Within DFT (r2SCAN), yttrium nickel borocarbide (YNi2B2C) (space group I4/mmm) is found to have a volume of 10.7 Å³ per atom.

Within r²SCAN+U+rVV10, CrCoCl4 (space group P21212) is found to have a largest atomic magnetic moment of 3.43 Bohr magnetons, a saturation magnetization of 0.00 T and an energetic preference for ferromagnetism over the lowest-lying alternative ordering of -34 meV per magnetic atom.

Within DFT-PBE, Ga2Zr (space group Cmmm) is found to have a bulk modulus of 101 GPa.

Within DFT (LDA), orthorhombic LuFeO3 (space group Pnma) (compare: mixture) is found to have a volume V calculated within the local density approximation (LDA) of 9.54 Å³ per atom, an energy of formation ΔEf (DFT-LDA) of -2.693 eV/atom and a highest LDA on-site magnetic moment of 0.91 Bohr magnetons. As measured, it has a volume of 10.94 Å³/atom (diffraction).

Within r²SCAN+rVV10, Na6BiH2Br (space group Fm-3m) is found to have a ΔE vs. competing phases of 30 meV per atom.

Within DFT (r2SCAN), ZrLi4S4 (space group C2/m) is found to have a relative mass taken up as O2 in the first step of 12.9 %.

Sn2Ni2Ba (space group Cmcm) was studied in DFT (r2SCAN), where its mass per unit volume equals 6.99 g cm⁻³, its ΔE vs. competing phases equals 36 meV per atom, its cohesive energy equals 3.98 eV/atom and its DOS at EF equals 0.45 per eV per atom.

Within DFT (r2SCAN), Co2Fe3 (space group I4/mmm) is found to have a volume of 11.5 Å³ per atom.

Within r²SCAN+U, vanadium(II) oxide (VO) (space group Pmmn) is found to have a mass per unit volume of 5.55 g cm⁻³. Experiment gives VO (rock-salt, Fm-3m) a density of 5.758 g/cm³ (287 K).

Within DFT (r2SCAN), potassium astatide (KAt) (space group Pm-3m) is found to have a magnetization M of 0.00 μ_B/atom.

La2Na2Sb2O (space group I4/mmm) was studied in r²SCAN+rVV10, where its G equals 37 GPa and its E-modulus equals 92 GPa.

Within r²SCAN+U, ThCoBr6 (space group R3) (remark: the magnetic order is undecided) is found to have a largest atomic magnetic moment of 2.68 Bohr magnetons, a saturation magnetization of 0.13 T and an energetic preference for ferromagnetism over the lowest-lying alternative ordering of 0.0 meV per magnetic atom.

Within DFT (r2SCAN), Eu2MgF6 (space group P-3m1) is found to have a heat of formation of -3.95 eV/atom.

Sr2ScOsO6 (space group Cmc21) was studied in DFT (r2SCAN), where its largest atomic magnetic moment equals 1.18 Bohr magnetons, its saturation magnetization equals 0.00 T and its energetic preference for ferromagnetism over the lowest-lying alternative ordering equals -196 meV per magnetic atom. In the lab, Sr2ScOsO6 (P21/c) shows an ordered moment of 1.6 μB (powder, for Os, neutron diffraction).

ReB2-type tungsten diboride (no spin) was studied in DFT-PBE, where its bulk modulus equals 311 GPa.

Within DFT-PBE, YMg2Al (space group Cmcm) is found to have a volume of 23.4 Å³ per atom.